rock-salt cerium phosphide; DFT (PBE); largest on-site spin moment 0.387 μ_B; vs observed: ordered moment = 0.8 μB (for Ce)
ordered HfS1.5Se0.5 (P3m1), +3% biaxial strain parallel to (0001); PET-OMAD-S+D3(BJ) (machine-learned potential); strain energy 16.60 meV per atom; average in-plane normal stress (+ tensile, − compressive) 4.146 GPa
ordered Hf0.5Zr0.5N (P4/mmm); DFT (r2SCAN); bulk modulus K 277 GPa
TiCu (P-6m2), at 5 GPa; DFT (PBEsol); average DOS within approximately ±0.2 eV of the Fermi level 1.001 states/eV per atom; average band velocity magnitude at EF 3.080 10⁵ m/s